formula, space group, system, observed, method, remark, result
PtNiSi2, No. 26, +1.2% uniaxial strain along [010], -, CHGNet 0.3.0 (machine-learned potential), -, average volume per atom 14 A^3/atom
Co6B2Sn5, P-62m, -, -, DFT (PBE), -, formation energy from the elements -0.1 eV per atom
InAl2P2As, P3m1, +1.12% shear strain between [1-100] and [11-20], -, GFN1-xTB (tight binding), -, strain energy per atom 0.232 meV/atom; shear stress 0.310 GPa
zinc-blende InP, F-43m, -, volume = 25.03 Å³/atom (diffraction), PBE+D3(BJ), -, average volume per atom 25 A^3/atom
GeSi2O6, C2, "-2.4% uniaxial strain along [001], other dimensions held", -, HSE06@PBE, -, theoretical min. direct gap 6.729 eV
SnSiGe2, No. 115, +3.6% uniaxial strain along [001], -, DFT (PBEsol), -, frequency of the lowest Γ-point optical mode (negative values denote imaginary frequencies) 44.39 cm⁻¹
Ga2Al4As3Sb3, No. 8, +1.5% biaxial strain in the (100) plane, -, DFT (PBEsol), -, CBM effective mass 0.06 m_e
TaN (tantalum nitride), No. 186, -, TaN (P6/mmm): volume = 11.31 Å³/atom (diffraction), DFT (PBEsol), -, average volume per atom 13 A^3/atom
K5AgSe3, No. 189, -, -, PBE+D3, -, formation energy from the elements -0.9 eV per atom
Zn5Ga, No. 187, -1.5% uniaxial strain along [1-100], -, WC, -, average volume per atom 14 A^3/atom
ZnGa2Se4 (zinc gallium selenide), No. 40, +0.5% biaxial strain in the (001) plane, "unstrained ZnGa2Se4 (defective stannite, I-42m): band gap = 2.32 eV (single crystal, 298 K, optical absorption)", HSE06@PBE, -, theoretical min. direct gap 1.710 eV
Cu3FeSb2, No. 99, -, -, DFT (PBE), -, average volume per atom 17 A^3/atom
NbWSi4, No. 38, +2.25% biaxial strain in the (010) plane, -, DFT (PBE), -, average volume per atom 15 A^3/atom
FeNi2, No. 139, -, -, DFT (PBE), -, density of states N(E) averaged over approximately EF ± 0.2 eV 0.800 states/eV per atom; average vF 3.678 10⁵ m/s; electron spin polarization in an energy window around EF -51.46 %; maximum local spin moment 2.586 μB
Ga2SeS, -, "two-dimensional crystal, +1% biaxial strain in its plane", -, DFT (PBE), doubtful, harmonic average of the effective mass of holes over crystal directions 2.405 m_e
Fe3Rh4In, No. 47, -, -, DFT (LDA), -, electronic density of states at the Fermi level N(EF) 1.090 states/eV per atom; electron spin polarization in an energy window around EF -77.51 %; maximum local spin moment 3.046 μB
CoZnO2, No. 156, -, -, PET-OMat-S (machine-learned potential), not the ground state, bulk modulus B0 132 GPa
Ga2AlP3, No. 9, +0.75% uniaxial strain along [001], -, SevenNet-0 (machine-learned potential), -, "strain energy per atom 0.303 meV/atom; uniaxial stress (+ tensile, − compressive) 0.621 GPa"
GaInN2, No. 166, -, -, DFT (PBEsol), -, average volume per atom 11 A^3/atom
NbSe2 (niobium diselenide), -, two-dimensional crystal, -, DFT (PBEsol), -, density of states N(E) averaged over approximately EF ± 0.2 eV 0.687 states/eV per atom; average in-plane Young's modulus Y2D 74.11 N/m
ZrHfO4, Cmmm, on the lattice of ZrGeO4, -, DFT (PBEsol), -, average nearest-neighbor distance 1.993 Å; mean bond length between the Hf site and its 6 nearest neighbours 2.002 Å
CsPbIF2, No. 123, -, -, DFT (PBE), -, CBM effective mass 0.26 m_e
TiSiC2, No. 156, -2% biaxial strain in the (0001) plane, -, DFT (LDA), -, frequency of the lowest Γ-point optical mode (negative values denote imaginary frequencies) 189.9 cm⁻¹
ZrMoN2, P-3m1, +3% biaxial strain in the (11-20) plane, -, r2SCAN+rVV10, -, density of states N(E) averaged over approximately EF ± 0.2 eV 0.292 states/eV per atom